Calculated properties

compound; space group; measured; functional; ΔEf [eV per atom]
BaMnCr₂O₈ (barium manganese chromium oxide); C2/m; -; DFT (r2SCAN); -2.3
Sr₂AuP₂ (strontium gold phosphide); P6₃/mmc; -; DFT-PBE; -0.9
La₂CH₂; Pnma; -; r2SCAN+rVV10; -0.3
intermetallic SrPt₂; Fd3̄m; -; DFT-PBE; -0.9
Lu2Rh2O7; Fd-3m; -; DFT (r2SCAN); -2.3
CsBiO₂ (cesium bismuth oxide); Pbcm; -; r2SCAN+rVV10; -1.5
Ba₄SnTeS₄; Pmn2₁; -; DFT (r2SCAN); -2.0
NiBr₂ (nickel(II) bromide); I4₁/amd; NiBr2 (R-3m): formation enthalpy = -212.1 kJ/mol (298 K); r2SCAN+rVV10; -0.6
AgAuBr4; C2/c; -; r2SCAN+rVV10; -0.3
WCoSi; Cmcm; -; DFT (r2SCAN); -0.4
Th2Ni2In; P4/mbm; -; DFT (r2SCAN); -0.5
WRe₂B (tungsten rhenium boride); Cmcm; -; DFT (r2SCAN); -0.3